- KFeAlH6 (C2): DFT-PBEsol mean electron effective mass 1.40 electron masses
- Ni2AuIn (I-4m2), (100) surface, 5.7 Å film: DFT-PBEsol work function 4.65 eV
- MgNiO3 (R-3), (0001) surface, 9.0 Å thick film: TASK ionization potential 7.68 eV
- Mg3Y3IrPt2 (P-62m), (10-10) surface, 12.6 Å thick film: HISS calculated band gap 0.00 eV
- NbRu3 (P63/mmc), (0001) surface, 4.3 Å thick film: DFT-HSE06 density of states within about 0.2 eV of the Fermi level 0.910 states/eV per atom
- Cd2Hg2SeTe3 (P-4m2), Ga substituting for Hg, 1 in 8: DFT-HSE06 calculated widest gap near the Fermi level 0.418 eV, calculated gap between filled and empty levels 0.000 eV
- Li2CdSiTe3Se (Cm): DFT-HSE06 formation energy -0.71 eV per atom
- Ba2SiSe4 (P21/m), Rb(Ba) (11-fold site), x_Rb = 25%: DFT-HSE06 calculated widest gap near the Fermi level 2.115 eV, calculated gap between filled and empty levels 0.000 eV
- La4Ti3O12 (R-3): BLYP calculated widest gap near the Fermi level 3.071 eV, calculated gap between filled and empty levels 3.071 eV [observed: band gap 3.95 eV (powder, diffuse reflectance onset)]
- MoPt3 (I4/mmm), neutral Pt vacancy (site 2 of 2), 36-atom cell: DFT-PBEsol density of states within about 0.4 eV of the Fermi level 0.787 states/eV per atom
- SnNb2O6 (C2/c), (001) surface, 8.3 Å thick film: HSE03 electron affinity 4.03 eV
- RhAu7 (Fm-3m), Ga(Au) (next to 12 Au), substitution level 1/28: DFT-r2SCAN substitution energy -0.37 eV
- La2SbTe3 (P4/nmm), (100) surface, 6.6 Å thick film: DFT-r2SCAN mean distance to the nearest neighbour 3.134 Å, distance between the film's outermost nuclei 4.588 Å, shortest distance between two atoms 3.058 Å
- BaTeSe2 (C2/c), (001) surface, 10.8 Å film: MGGAC electron affinity 4.10 eV
- Ti6Co5Cu (Immm), Pt(Co) (site 2 of 3), substitution level 1/10: DFT-PBEsol (remark: doubtful: it relaxed to a cell whose proportions differ from the given one's by over 8%) substitution energy -0.76 eV
- KAg2VO4 (I-42m): LAK mean electron effective mass 0.97 electron masses